DFT results

cubic Ba2FeLaO6 (Fm-3m) / MS2 / magnetic moment 0.30 μ_B/atom
rutile O2V, under uniaxial strain of +2% in the [001] direction / PW91 / magnetic moment 0.33 μ_B/atom
hexagonal ReS8Ti2W (P-6m2) / PBE+rVV10L / magnetic moment 0.04 μ_B/atom
S2Te2VW, two-dimensional crystal, at the lattice parameters of WMoS2Te2 / GGA-PBE / magnetic moment 0.07 μ_B/atom
TiRu2NbO8 (Cmmm) / DFT-LDA / magnetic moment 0.12 μ_B/atom
monoclinic MnTe2Zn (Cm), biaxially strained by +0.75% in the (010) plane / DFT-LDA / magnetic moment 0.00 μ_B/atom
PdCo3 (Pm-3m) / r²SCAN / magnetic moment 1.52 μ_B/atom
monoclinic Ag4FeO6Sb (C2/c) / r²SCAN / magnetic moment 0.00 μ_B/atom
CrVBi2 (P-3m1), +1.6% biaxial strain in the (0001) plane, other dimensions held / GGA-PBEsol / magnetic moment 1.23 μ_B/atom
Cu3Mn2VO6 (Cm) / PBE+U / magnetic moment 0.00 μ_B/atom
post-perovskite CaIrO3 / r²SCAN / magnetic moment 0.20 μ_B/atom [observed: saturation moment per atom 0.008 μB (polycrystal, 5 K, SQUID magnetometry)]
tetragonal F6K2MgMn (P4/mmm) / PBE+U / magnetic moment 0.00 μ_B/atom
hexagonal CrSb (P6_3/mmc), at the lattice parameters of CrAs / LDA (VWN) / magnetic moment 0.87 μ_B/atom
monoclinic Fe4Li7O12V (C2) / PBE+U / magnetic moment 0.00 μ_B/atom
CeRu2Si2 (I4/mmm), -1% biaxial strain in the (100) plane / GGA-PBEsol / magnetic moment 0.02 μ_B/atom
Ti2Ta2Co5Ni (P4mm), +1% uniaxial strain along [001] / GGA-PBEsol / magnetic moment 0.33 μ_B/atom